Computed values

Calculations on Na2Se (space group P63/mmc) (on the lattice of Na2S) with HSE06 yield a computed bandgap energy of 2.44 eV.

With PBE, we obtain for TaSbO5 (space group Pm) a computed bandgap energy of 1.08 eV.

With SevenNet-0 (machine-learned potential), we obtain for HfZr2TiO8 (space group Cm) (-1.2% uniaxial strain along [100]) an E_strain of 0.642 meV per atom and a stress along the uniaxial loading direction (positive for tension) of -1.225 GPa.

With WC, we obtain for VNbSiN (space group R3m) a DOS near E_F (about ±0.2 eV) of 0.945 states/eV per atom and a mean carrier speed at the Fermi energy of 2.982 10⁵ m/s.

Calculations on Sr2FeBiO6 (space group Fm-3m) with LAK (remark: not the ground state) yield a computed bandgap energy of 0.20 eV.

With PBE, we obtain for CaNi2Ge2 (space group I4/mmm) an average volume per atom of 16.8 Å3/atom.

Calculations on CsAg4Se3 (space group P4/mmm) with PET-OMAD-S (machine-learned potential) yield an average volume per atom of 24.4 Å3/atom.

With PET-OMAD-S (machine-learned potential), we obtain for Ge5C3 (space group P3m1) a C11 of 249.0 GPa, a C12 of 76.91 GPa, a C13 of 21.20 GPa, a C33 of 92.72 GPa and a C44 of -36.81 GPa.

Calculations on HfZr2TiSe8 (space group I-42m) with PBEsol yield an E_f of -1.03 eV/atom.

With HSE06@PBE, we obtain for InGaO3 (space group R3c) (-0.8% biaxial strain in the (11-20) plane) a computed E_g^dir of 3.419 eV. In the lab, unstrained InGaO3 (β-Ga2O3 type, C2/m) shows a band gap of 3.3 eV (approximate).

With HSE06, we obtain for FeTaO4 (space group Cmmm) (remark: not the ground state) a computed bandgap energy of 2.59 eV.

With PBE, we obtain for SnSiO4 (space group F-43m) (remark: doubtful) a harmonic average of the effective mass of holes over crystal directions of 2.137 m_e.

With PBE, we obtain for Sr2CrReO6 (space group Fm-3m) (remark: doubtful) a unit-cell edge length a of 7.870 Å, a ρ of 6.941 g/cc, an average nearest-neighbor distance ⟨d_NN⟩ of 2.128 Å, a smallest first-neighbour distance of oxygen of 1.963 Å and a maximum first-shell bond length around oxygen of 1.972 Å. In the lab, it shows a = 7.815 Å (powder, X-ray diffraction).

Calculations on InPS4 (space group I-4) (-1% biaxial strain in the (001) plane) with PBE yield a strain component in the direction normal to (001) of 1.041 %.

With PBEsol, we obtain for Ga4As3 (space group R-3m) a DOS near E_F (about ±0.2 eV) of 0.415 states/eV per atom.

With SevenNet-l3i5+D3(BJ) (machine-learned potential), we obtain for HfSiC2 (space group P63mc) a minimum optical phonon frequency ω_min at the Γ point (imaginary modes negative) of 42.82 1/cm.